trigonal platinum dibismuthide (space group #157) by r2SCAN+rVV10 (remark: metallic, and in good metals electrons carry most of the heat) => electronic thermal conductivity at 300 K from the Wiedemann–Franz law (r2SCAN) 13 W/(m K), Pugh ratio (K/G) 2.57, longitudinal sound velocity 2.53 km/s, transverse wave speed c_T 1.28 km/s, mean sound speed 1.44 km/s, Θ_D 144 K, minimum lattice thermal conductivity 0.32 W/(m K); vs experiment: PtBi2 (cubic beta phase, Pa-3): Debye temperature = 199 K (single crystal, calorimetric, relaxation calorimetry)
rhombohedral Y₂Fe₁₇C₃ (space group #166) by r2SCAN meta-GGA (remark: metallic, and in good metals electrons carry most of the heat) => κ_e at 300 K (Wiedemann–Franz, PBEsol) 7.8 W/(m K), Pugh ratio (K/G) 1.88, longitudinal sound velocity 6.11 km/s, transverse wave speed c_T 3.41 km/s, mean sound speed 3.80 km/s, Θ_D 487 K, minimum lattice thermal conductivity 1.3 W/(m K)
tetragonal MgPt₅P (space group #123) by r2SCAN meta-GGA (remark: metallic, and in good metals electrons carry most of the heat) => Wiedemann–Franz electronic thermal conductivity at 300 K 49 W/(m K), Pugh ratio (K/G) 2.67, longitudinal sound velocity 4.51 km/s, transverse wave speed c_T 2.26 km/s, mean sound speed 2.53 km/s, Θ_D 304 K, minimum lattice thermal conductivity 0.82 W/(m K)
orthorhombic MgAlSi (space group #62) by r2SCAN meta-GGA (remark: metallic, and in good metals electrons carry most of the heat) => Wiedemann–Franz electronic thermal conductivity at 300 K 60 W/(m K), Pugh ratio (K/G) 2.05, longitudinal sound velocity 6.98 km/s, transverse wave speed c_T 3.79 km/s, mean sound speed 4.23 km/s, Θ_D 485 K, minimum lattice thermal conductivity 1.2 W/(m K)
trigonal BaCaZn₂Sn₂ (space group #164) by r2SCAN meta-GGA (remark: metallic, and in good metals electrons carry most of the heat) => κ_e at 300 K (Wiedemann–Franz, PBEsol) 14 W/(m K), Pugh ratio (K/G) 1.30, longitudinal sound velocity 3.95 km/s, transverse wave speed c_T 2.43 km/s, mean sound speed 2.68 km/s, Θ_D 263 K, minimum lattice thermal conductivity 0.53 W/(m K)
ScZrN (space group P-6m2) by r2SCAN meta-GGA (remark: metallic, and in good metals electrons carry most of the heat) => Wiedemann–Franz electronic thermal conductivity at 300 K 15 W/(m K), Pugh ratio (K/G) 1.84, longitudinal sound velocity 6.41 km/s, transverse wave speed c_T 3.60 km/s, mean sound speed 4.01 km/s, Θ_D 474 K, minimum lattice thermal conductivity 1.2 W/(m K)
cubic VWMo₂ (space group #225) by r2SCAN meta-GGA (remark: metallic, and in good metals electrons carry most of the heat) => Wiedemann–Franz electronic thermal conductivity at 300 K 170 W/(m K), Pugh ratio (K/G) 2.32, longitudinal sound velocity 6.00 km/s, transverse wave speed c_T 3.14 km/s, mean sound speed 3.51 km/s, Θ_D 423 K, minimum lattice thermal conductivity 1.1 W/(m K)
hexagonal Zr₃Ir₂PdAl₃ (space group #189) by r2SCAN meta-GGA (remark: metallic, and in good metals electrons carry most of the heat) => κ_e at 300 K (Wiedemann–Franz, PBEsol) 14 W/(m K), Pugh ratio (K/G) 2.64, longitudinal sound velocity 5.29 km/s, transverse wave speed c_T 2.65 km/s, mean sound speed 2.98 km/s, Θ_D 342 K, minimum lattice thermal conductivity 0.88 W/(m K)
tetragonal SrMgTiPt₂ (space group #119) by r2SCAN meta-GGA (remark: metallic, and in good metals electrons carry most of the heat) => Wiedemann–Franz electronic thermal conductivity at 300 K 14 W/(m K), Pugh ratio (K/G) 3.20, longitudinal sound velocity 3.92 km/s, transverse wave speed c_T 1.84 km/s, mean sound speed 2.07 km/s, Θ_D 223 K, minimum lattice thermal conductivity 0.55 W/(m K)
hexagonal SrGaSn (space group #194) by r2SCAN meta-GGA (remark: metallic, and in good metals electrons carry most of the heat) => Wiedemann–Franz electronic thermal conductivity at 300 K 10 W/(m K), Pugh ratio (K/G) 1.41, longitudinal sound velocity 3.93 km/s, transverse wave speed c_T 2.37 km/s, mean sound speed 2.62 km/s, Θ_D 256 K, minimum lattice thermal conductivity 0.52 W/(m K)
tetragonal V₃Cu₂ (space group #139) by r2SCAN meta-GGA (remark: metallic, and in good metals electrons carry most of the heat) => Wiedemann–Franz electronic thermal conductivity at 300 K 20 W/(m K), Pugh ratio (K/G) 2.22, longitudinal sound velocity 5.81 km/s, transverse wave speed c_T 3.08 km/s, mean sound speed 3.44 km/s, Θ_D 438 K, minimum lattice thermal conductivity 1.2 W/(m K)
LaAgIn5 (space group P4/mmm) by r2SCAN meta-GGA (remark: metallic, and in good metals electrons carry most of the heat) => Wiedemann–Franz electronic thermal conductivity at 300 K 33 W/(m K), Pugh ratio (K/G) 2.38, longitudinal sound velocity 3.41 km/s, transverse wave speed c_T 1.77 km/s, mean sound speed 1.98 km/s, Θ_D 199 K, minimum lattice thermal conductivity 0.44 W/(m K)
orthorhombic Sc₂MgIn (space group #63) by r2SCAN meta-GGA (remark: metallic, and in good metals electrons carry most of the heat) => Wiedemann–Franz electronic thermal conductivity at 300 K 30 W/(m K), Pugh ratio (K/G) 1.84, longitudinal sound velocity 5.08 km/s, transverse wave speed c_T 2.85 km/s, mean sound speed 3.18 km/s, Θ_D 335 K, minimum lattice thermal conductivity 0.75 W/(m K)
tetragonal HfPdIn₂ (space group #123) by r2SCAN meta-GGA (remark: metallic, and in good metals electrons carry most of the heat) => Wiedemann–Franz electronic thermal conductivity at 300 K 56 W/(m K), Pugh ratio (K/G) 2.36, longitudinal sound velocity 4.11 km/s, transverse wave speed c_T 2.14 km/s, mean sound speed 2.39 km/s, Θ_D 265 K, minimum lattice thermal conductivity 0.65 W/(m K)
tetragonal NbW₅Mo₂ (space group #139) by r2SCAN meta-GGA (remark: metallic, and in good metals electrons carry most of the heat) => Wiedemann–Franz electronic thermal conductivity at 300 K 160 W/(m K), Pugh ratio (K/G) 2.13, longitudinal sound velocity 5.51 km/s, transverse wave speed c_T 2.96 km/s, mean sound speed 3.31 km/s, Θ_D 390 K, minimum lattice thermal conductivity 1.0 W/(m K)
SrPdP (space group P63/mmc) by r2SCAN meta-GGA (remark: metallic, and in good metals electrons carry most of the heat) => Wiedemann–Franz electronic thermal conductivity at 300 K 28 W/(m K), Pugh ratio (K/G) 2.21, longitudinal sound velocity 4.78 km/s, transverse wave speed c_T 2.54 km/s, mean sound speed 2.84 km/s, Θ_D 302 K, minimum lattice thermal conductivity 0.70 W/(m K)